First-principles data

| compound | space group | case | method | result | experiment |
|---|---|---|---|---|---|
| WSSe | P-3m1 | -2% biaxial strain in the (0001) plane | PBE+D3(BJ) | energy difference ΔE with respect to the unstrained lattice 13.36 meV atom⁻¹; average in-plane normal stress (+ tensile, − compressive) -5.782 GPa | - |
| nickel(II) titanate | R3c | - | GGA-PBEsol | D_calc 5.249 g/cm^3; average distance from each atom to its closest neighbor 1.896 Å; unit-cell parameter a 4.944 Å; lattice constant c 13.86 Å; mean bond length between the Ni site and its 6 nearest neighbours 2.025 Å | NiTiO3 (hexagonal, R-3): density = 5 g/cm³ (298 K); NiTiO3 (R3c): a = 5.021, c = 13.84 Å (film, high-resolution X-ray diffraction) |
| TaNbO5 | Cm | -1.5% (001) biaxial strain | GLLB-SC | direction-averaged hole mass mh (harmonic mean) 1.573 m_e | - |
| ordered Cd0.25Hg0.75S0.25Te0.75 | Pmm2 | [100] axis strained uniaxially by +2.25% | Stillinger-Weber (force field) | atomic volume 31.5 Å³/atom | - |